Benchmark for CsVOF4 (Pnma)

### Volume
| source | value | notes |
|---|---|---|
| PBE+U | 18.92 Å³/atom | calculated |
| r²SCAN | 17.38 Å³/atom | calculated |
| lab | 17.43 Å³/atom | diffraction |